First-principles data

When Co4Pt3Mn2 (No. 12) is calculated with r2SCAN, the cell volume per atom is 13.4 Å³/atom.
When Mg2GaAl3O8 (No. 160) (-2.4% isotropic strain within the (10-10) plane) is calculated with HSE06, the cell volume per atom is 9.3 Å³/atom.
When YAgO2 (No. 166) is calculated with mBEEF, the cell volume per atom is 16.7 Å³/atom.
We ran PET-MAD-S 1.6 (machine-learned potential) on La2SbTe (Cmme) and found that its cell volume per atom is 34.6 Å³/atom.
When Hf5Mn4Co (No. 123) is calculated with PBEsol, the cell volume per atom is 15.2 Å³/atom.
When Ti4Ru2Fe4Ir2Zn3Ga (No. 42) is calculated with SevenNet-0 (machine-learned potential), the cell volume per atom is 13.6 Å³/atom.
Experiment gives NbF5 (C2/m) a volume of 14.72 Å³/atom (diffraction). We ran optB88-vdW on NbF5 (No. 85) and found that its cell volume per atom is 13.5 Å³/atom.
When MgZnPbMnO6 (R3) is calculated with PET-OMat-S (machine-learned potential), the cell volume per atom is 11.4 Å³/atom.
When In4Ga3AlSb8 (P-4m2) is calculated with r2SCAN, the cell volume per atom is 32.0 Å³/atom.
When Ga2Al4As3N3 (No. 156) is calculated with r2SCAN, the cell volume per atom is 16.1 Å³/atom.
We ran rev-vdW-DF2 on Ge3Se2S (No. 38) and found that its cell volume per atom is 23.1 Å³/atom.
When Ni5PtSi3 (Amm2) is calculated with r²SCAN+rVV10, the cell volume per atom is 11.6 Å³/atom.
When C6H4Br2O2S (No. 7) is calculated with r²SCAN+D3(BJ)-ATM, the cell volume per atom is 13.7 Å³/atom.
When CH3Cl (No. 36) (under 3 GPa pressure) is calculated with vdW-DF3-opt2, the cell volume per atom is 9.5 Å³/atom.
We ran MACE-MPA-0 (machine-learned potential) on Ni7AgIn4 (Imm2) (at 5 GPa) and found that its cell volume per atom is 14.3 Å³/atom.
When Rb2NbO3F (No. 107) is calculated with SevenNet-0 (machine-learned potential), the cell volume per atom is 17.3 Å³/atom.
We ran vdW-DF-C09 on AgSnSb (No. 156) (+1% isotropic strain within the (0001) plane) (remark: doubtful: it relaxed to a cell whose proportions differ from the given one's by over 8%) and found that its cell volume per atom is 25.0 Å³/atom.
We ran r2SCAN on Ba2RuNbO6 (No. 123) (P4/mmm atomic arrangement with 33% mixed pairs) and found that its cell volume per atom is 13.4 Å³/atom.
We ran AM05 on K2Pd (No. 191) and found that its cell volume per atom is 29.1 Å³/atom.
When Na2CdBr4 (Cmmm) (-0.75% uniaxial strain along [001]) is calculated with HSE06, the cell volume per atom is 30.0 Å³/atom.
We ran PBEsol on Sc5BiSiSe3S2 (No. 8) and found that its cell volume per atom is 20.7 Å³/atom.
When MnCu3Te4 (No. 215) is calculated with PBEsol, the cell volume per atom is 23.7 Å³/atom.
When YAg (Pm-3m) is measured, the volume is 23.70 Å³/atom (diffraction). We ran HSE06 on YAg (No. 63) and found that its cell volume per atom is 25.0 Å³/atom.
When Nb11Mo (No. 71) is calculated with r2SCAN, the cell volume per atom is 17.8 Å³/atom.